When ScIrSi3 in I4mm (on the lattice of YIrSi3) is calculated with PET-OMat-S (machine-learned potential), the lowest zone-center optical phonon frequency (negative if imaginary) is 77.52 cm⁻¹.

We ran r2SCAN on MgO6V2 in C2/m ((001) biaxial strain, ε = +0.8%) (remark: doubtful: this method may have relaxed the cell to another structure than the given one) and found that its calculated band gap is 2.9 eV.

We ran r2SCAN on AuIn2Ni3 in P6/mmm and found that its intrinsic resistivity at 300 K is 13 μΩ·cm.

We ran PBEsol on ordered TiSi0.5Ge0.5 in P2/m (remark: without LO-TO splitting) and found that its highest optical phonon frequency at Γ is 354 cm⁻¹.

When B2Ta3 in P4/mbm is calculated with SOGGA, the electronic density of states near the Fermi level (within about 0.2 eV) is 0.261 states/eV per atom.

We ran HSE06 on Zn2SeTe in P3m1 (at 2 GPa) and found that its volumetric change is -3.421 %.

We ran PBEsol on CuPd6Pt in Fm-3m and found that its lowest zone-center optical phonon frequency (negative if imaginary) is 97.21 cm⁻¹, its λe-ph is 0.281 and its conduction-electron mean free path at 300 K is 7.946 nm.

When Al8Ga in I4/mmm is calculated with PET-MAD-S 1.6 (machine-learned potential), the bulk modulus is 78 GPa.

When AlBNP in Pmm2 is calculated with PBEsol, the volume is 11 A^3/atom.

When CaTe in P6_3/mmc (at p = 1.5 GPa) is calculated with LDA, the volume is 29 A^3/atom. Experiment gives CaTe (Fm-3m) at ambient pressure a volume of 31.93 Å³/atom (diffraction).

We ran r2SCAN on CoMnSnTi in F-43m ((001) biaxial strain, ε = -1.5%) and found that its lowest zone-center optical phonon frequency (negative if imaginary) is 225.8 cm⁻¹.

When NiPt2Ru3 in P4/mmm ((100) biaxial strain, ε = -0.75%) is calculated with r2SCAN, the volume is 13 A^3/atom.